At the DFT-PBEsol level, Na₂SiSe₃ in Cmc2₁, #36 (-1% (001) biaxial strain) shows an average electron effective mass of 0.29 m0. In experiments on Ga0.4Al0.6N (alloy, P63mc), the band gap is 5.0 eV (film, 10 K, band-edge photoluminescence peak). At the DFT (LDA) level, ordered Ga₀.₄Al₀.₆N in I4/mmm, #139 shows a computed band-gap energy of 1.9 eV. According to MS-PBEl, Ag₂ZnSnS₃Te in Cm, #8 (Cm ordering, 50% unlike pairs) (remark: doubtful: it includes the strain energy of another functional's geometry) has a formation energy from the elements of -0.2 eV per atom. In the lab, unstrained RuSb (Pnma) shows a volume of 18.15 Å³/atom (diffraction). At the CHGNet 0.3.0 (machine-learned potential) level, RuSb in Pnma, #62 (+2.4% (010) biaxial strain) (remark: doubtful: it relaxed to a cell whose proportions differ from the given one's by over 8%) shows an atomic volume of 19 Å³/atom. According to PET-MAD-S 1.6 (machine-learned potential), Na2TlInCl4 in Imma (remark: without LO-TO splitting) has a maximum zone-center phonon frequency (no LO-TO splitting) of 177 cm-1. At the DFT-HSE06 level, TaReGe in P6̄2m, #189 shows an electronic DOS in a window of about ±0.2 eV centered on the Fermi energy of 0.367 states/eV per atom. According to DFT-HSE06, Nd₂AlNO₃ in I4mm, #107 has a computed band-gap energy of 2.1 eV. According to EAM (force field), Ni₄Au₂Ag₃ in C2/m, #12 has a wavenumber of the lowest-lying optical phonon at the Brillouin zone centre (negative if imaginary) of 58.03 cm-1. According to r2SCAN+D3(BJ), CIP in Pmmn, #59 has an atomic volume of 32 Å³/atom. According to GFN1-xTB (tight binding), Ti₆C₅S in C2/m, #12 (pressurized to 6 GPa) has an atomic volume of 10 Å³/atom. At the DFT-HSE06 level, MnFe₂Al₃ in P4/mmm, #123 (remark: doubtful: it relaxed to a cell whose proportions differ from the given one's by over 8%) shows an atomic volume of 14 Å³/atom. According to DFT-HSE06, Ti5WMn4 in P4/mmm (at 4 GPa) has an atomic volume of 13 Å³/atom.